We ran vdW-DF-cx on sphene (CaTiSiO5) (C2/c, no. 15) and found that its G_iso is 68.0 GPa, its isotropic Young's modulus is 174 GPa, its aggregate Poisson's ratio is 0.276, its single-crystal elastic constant C11 is 203 GPa, its single-crystal elastic constant C12 is 77.1 GPa and its single-crystal elastic constant C13 is 61.2 GPa.
As measured, Na2S2 (P63/mmc) has a formation enthalpy of -398 kJ/mol (powder, 298.15 K, experimental value quoted from the National Bureau of Standards tables). We ran r2SCAN+D4 on beta-Na2S2 and found that its formation enthalpy is -1.01 eV atom⁻¹.
When Ni (Fm-3m) is measured, the shear modulus is 80 GPa, the Young's modulus is 210 GPa (fcc), the Poisson's ratio is 0.31 (fcc), the C11 is 250.8 GPa (10 MHz pulse-echo) and the C44 is 122 GPa (fcc, single crystal). When Ni (Fm-3m, no. 225) is calculated with r²SCAN, the G_iso is 110 GPa, the isotropic Young's modulus is 283 GPa, the aggregate Poisson's ratio is 0.286, the single-crystal elastic constant C11 is 314 GPa, the single-crystal elastic constant C33 is 314 GPa and the single-crystal elastic constant C44 is 149 GPa.
Experiment gives BaCuB2O5 (C2) a = 6.485, b = 9.165, c = 3.971 Å (on the paper's own axes). When BaCuB2O5 (C2, no. 5) is calculated with r2SCAN0, the unit-cell parameter a is 6.461 Å, the b-axis lattice constant is 9.133 Å, the lattice constant c is 3.985 Å and the angle between the a and c axes is 96.09 °.